| Formula | Space group | System | Method | Remark | Result | expt. |
|---|---|---|---|---|---|---|
| CdI2-type magnesium iodide | P-3m1 | - | PBE+D4 | - | C33 21.98 GPa; C44 5.67 GPa; Poisson's ratio νH in the Hill approximation 0.253 | - |
| AuCd | P-6m2 | - | PBE | - | C33 155.3 GPa; C44 36.72 GPa; Poisson's ratio νH in the Hill approximation 0.402; longitudinal sound velocity vl (polycrystalline) 2.805 km/s; polycrystalline transverse sound velocity 1.137 km/s; θD from the mean sound velocity 141.9 K | - |
| ZrSSe | P3m1 | with the lattice vectors of SnSSe | PBE+D3(BJ) | - | C33 35.76 GPa; C44 11.35 GPa | - |
| SnGeSi6 | R3m | - | LDA | - | C33 174.3 GPa; C44 51.94 GPa; Poisson's ratio νH in the Hill approximation 0.227; hardness (Vickers, empirical estimate) 8.580 GPa; longitudinal sound velocity vl (polycrystalline) 6.762 km/s; polycrystalline transverse sound velocity 4.020 km/s | - |
| InGaSe2 | R3m | - | LDA | - | C33 33.37 GPa; C44 10.94 GPa | - |
| GeSi2 | P3m1 | - | r2SCAN | - | C33 195.1 GPa; C44 59.68 GPa; Poisson's ratio νH in the Hill approximation 0.204; hardness (Vickers, empirical estimate) 9.972 GPa; longitudinal sound velocity vl (polycrystalline) 7.213 km/s; polycrystalline transverse sound velocity 4.399 km/s | - |
| Ge3C | R3m | - | GFN1-xTB (tight binding) | - | C33 197.4 GPa; C44 38.02 GPa; Poisson's ratio νH in the Hill approximation 0.360; hardness (Vickers, empirical estimate) 4.367 GPa; longitudinal sound velocity vl (polycrystalline) 5.072 km/s; polycrystalline transverse sound velocity 2.374 km/s | - |
| chalcopyrite silver aluminum telluride | - | - | PBE | - | C33 64.29 GPa; C44 24.21 GPa; Poisson's ratio νH in the Hill approximation 0.346; longitudinal sound velocity vl (polycrystalline) 3.811 km/s; polycrystalline transverse sound velocity 1.847 km/s; θD from the mean sound velocity 195.7 K | - |
| paraelectric lithium tantalate | - | - | PBEsol | - | C33 283.5 GPa; C44 113.0 GPa | - |
| In2Ga3AlN6 | P3m1 | - | r2SCAN | - | C33 355.3 GPa; C44 67.37 GPa; Poisson's ratio νH in the Hill approximation 0.290; hardness (Vickers, empirical estimate) 12.81 GPa; longitudinal sound velocity vl (polycrystalline) 6.878 km/s; polycrystalline transverse sound velocity 3.743 km/s | - |
| NaLaTi2O6 | P4/mmm | - | PBEsol | - | C33 342.0 GPa; C44 84.52 GPa; Poisson's ratio νH in the Hill approximation 0.280; longitudinal sound velocity vl (polycrystalline) 7.991 km/s; polycrystalline transverse sound velocity 4.418 km/s; θD from the mean sound velocity 648.3 K | - |
| NbW2MoSe8 | P-6m2 | - | GFN1-xTB (tight binding) | doubtful: it relaxed to a cell whose proportions differ from the given one's by over 8% | C33 86.56 GPa; C44 8.15 GPa; Poisson's ratio νH in the Hill approximation 0.282 | - |
| TaSnPtS6 | P3m1 | - | rev-vdW-DF2 | - | C33 38.35 GPa; C44 16.16 GPa; Poisson's ratio νH in the Hill approximation 0.238 | - |
| InScN2 | P3m1 | - | LDA | - | C33 160.2 GPa; C44 50.02 GPa; Poisson's ratio νH in the Hill approximation 0.355; longitudinal sound velocity vl (polycrystalline) 6.248 km/s; polycrystalline transverse sound velocity 2.965 km/s; θD from the mean sound velocity 408.2 K | - |
| CuAu-I-type Ga2AsSb | - | - | r2SCAN | - | C33 99.83 GPa; C44 49.10 GPa; Poisson's ratio νH in the Hill approximation 0.234; hardness (Vickers, empirical estimate) 6.001 GPa; longitudinal sound velocity vl (polycrystalline) 4.592 km/s; polycrystalline transverse sound velocity 2.707 km/s | - |
| wurtzite copper(I) iodide | - | - | GFN1-xTB (tight binding) | - | C33 90.55 GPa; C44 15.01 GPa; Poisson's ratio νH in the Hill approximation 0.351; longitudinal sound velocity vl (polycrystalline) 3.806 km/s; polycrystalline transverse sound velocity 1.823 km/s; θD from the mean sound velocity 197.1 K | CuI (F-43m): Debye temperature 165 K (from elastic constants, from the elastic constants measured by Hanson et al.); CuI (zincblende, F-43m): longitudinal speed of sound 2.797 km/s (single crystal, 300 K, Hill average of single-crystal constants, ultrasonic pulse) |
| Mg4PCl5 | P-62m | - | PBE | - | C33 82.37 GPa; C44 17.49 GPa; Poisson's ratio νH in the Hill approximation 0.335; longitudinal sound velocity vl (polycrystalline) 4.965 km/s; polycrystalline transverse sound velocity 2.475 km/s; θD from the mean sound velocity 282.4 K | - |
| CdS (cadmium sulfide) | P63mc | - | PBE | - | C33 87.21 GPa; C44 15.10 GPa; Poisson's ratio νH in the Hill approximation 0.352; longitudinal sound velocity vl (polycrystalline) 4.080 km/s; polycrystalline transverse sound velocity 1.948 km/s; θD from the mean sound velocity 220.1 K | CdS (hexagonal, P63mc): Poisson's ratio 0.38 (293 K, polycrystal average from single-crystal data); CdS (hexagonal, point group 6mm, P63mc): longitudinal speed of sound 4500 m/s (single crystal, extensional mode), transverse speed of sound 1800 m/s (single crystal, shear mode); CdS (wurtzite, P63mc): Debye temperature 215 K (calorimetric, low-temperature limit) |
| Mg2CdZnO4 | P4/mmm | - | PBEsol | - | C33 255.7 GPa; C44 86.78 GPa; Poisson's ratio νH in the Hill approximation 0.285; longitudinal sound velocity vl (polycrystalline) 6.876 km/s; polycrystalline transverse sound velocity 3.767 km/s; θD from the mean sound velocity 568.2 K | - |
| α-cristobalite-like carbon dioxide | - | - | PBEsol | - | C33 217.1 GPa; C44 195.4 GPa; Poisson's ratio νH in the Hill approximation 0.121; longitudinal sound velocity vl (polycrystalline) 9.962 km/s; polycrystalline transverse sound velocity 6.543 km/s; θD from the mean sound velocity 1089 K | CO2 (Pa-3): Poisson's ratio 0.26 (80 K), longitudinal speed of sound 2.9 km/s (80 K, sound velocity measurement by Yamashita and Kato), transverse speed of sound 1.65 km/s (80 K, sound velocity measurement by Yamashita and Kato); CO2 (solid, Pa-3): Debye temperature 140 K (calorimetric, from low-temperature heat capacity) |
| ilmenite zinc metastannate | - | - | r2SCAN | - | C33 228.7 GPa; C44 29.67 GPa | - |
| NaGaTe2 | I4/mcm | with the lattice vectors of NaInTe2 | PBEsol | - | C33 60.17 GPa; C44 3.35 GPa; Poisson's ratio νH in the Hill approximation 0.359 | - |
| SiC (silicon carbide) | P-6m2 | - | r2SCAN | - | C33 550.0 GPa; C44 116.8 GPa; Poisson's ratio νH in the Hill approximation 0.170; longitudinal sound velocity vl (polycrystalline) 11.95 km/s; polycrystalline transverse sound velocity 7.541 km/s; θD from the mean sound velocity 1113 K | SiC (3C, F-43m): Debye temperature 1200 K (300 K); SiC (P63mc): transverse speed of sound 7.64 km/s (ceramic, pressureless sintered Enhanced Hexoloy, residual porosity, density 3.156 g/cm3, ultrasonic); SiC (phase not stated): Poisson's ratio 0.17 (ceramic grade SiC-1); SiC (α, P63mc): longitudinal speed of sound 12.06 km/s (ceramic, 1% voids, 3.177 g/cm3) |
| YCd4PO4 | P4/mmm | - | PBE | - | C33 134.7 GPa; C44 29.47 GPa | - |
| wurtzite indium phosphide | P63mc | - | PBE+D3(BJ) | - | C33 127.7 GPa; C44 25.52 GPa; Poisson's ratio νH in the Hill approximation 0.292; hardness (Vickers, empirical estimate) 4.681 GPa; longitudinal sound velocity vl (polycrystalline) 4.727 km/s; polycrystalline transverse sound velocity 2.563 km/s | InP (F-43m): Poisson's ratio 0.36, longitudinal speed of sound 4.99 km/s, transverse speed of sound 3.1 km/s; InP (sphalerite, F-43m): Knoop hardness 535 kgf/mm² (H15 load) |
| LiBiO3 (lithium bismuthate) | R-3c | - | PBEsol | - | C33 165.8 GPa; C44 78.91 GPa; Poisson's ratio νH in the Hill approximation 0.266; longitudinal sound velocity vl (polycrystalline) 5.250 km/s; polycrystalline transverse sound velocity 2.965 km/s; θD from the mean sound velocity 428.9 K | - |
| Pd8PI | P-4 | - | PBE | - | C33 138.3 GPa; C44 35.41 GPa | - |
| 2H-tungsten ditelluride | P63/mmc | - | rev-vdW-DF2 | - | C33 43.96 GPa; C44 16.48 GPa; Poisson's ratio νH in the Hill approximation 0.203 | - |
| B2Te5 | I4/m | - | PBE | - | C33 101.1 GPa; C44 15.54 GPa; Poisson's ratio νH in the Hill approximation 0.135; longitudinal sound velocity vl (polycrystalline) 2.910 km/s; polycrystalline transverse sound velocity 1.891 km/s; θD from the mean sound velocity 201.7 K | - |
| rutile germanium dioxide | - | with the lattice vectors of VO2 | r2SCAN | - | C33 589.6 GPa; C44 136.4 GPa; Poisson's ratio νH in the Hill approximation 0.209; longitudinal sound velocity vl (polycrystalline) 7.761 km/s; polycrystalline transverse sound velocity 4.706 km/s; θD from the mean sound velocity 725.4 K | unstrained GeO2 (P42/mnm): C44 161.5 GPa (single crystal, ultrasonics); unstrained GeO2 (rutile structure, P42/mnm): C33 599.4 GPa (298 K); unstrained GeO2 (rutile, P42/mnm): longitudinal speed of sound 8.56 km/s (293 K, Hill average of single-crystal elastic constants, ultrasonic pulse), transverse speed of sound 4.9 km/s (298 K); unstrained GeO2 (tetragonal, P42/mnm): Poisson's ratio 0.26, Debye temperature 870 K |
| CdO (cadmium oxide) | P42/mnm | - | r2SCAN | - | C33 164.5 GPa; C44 15.08 GPa; Poisson's ratio νH in the Hill approximation 0.436 | - |
| In2AlP3 | P3m1 | with the lattice vectors of In2AlAs3 | LDA | - | C33 107.0 GPa; C44 32.05 GPa; Poisson's ratio νH in the Hill approximation 0.191; longitudinal sound velocity vl (polycrystalline) 4.986 km/s; polycrystalline transverse sound velocity 3.083 km/s; θD from the mean sound velocity 342.6 K | - |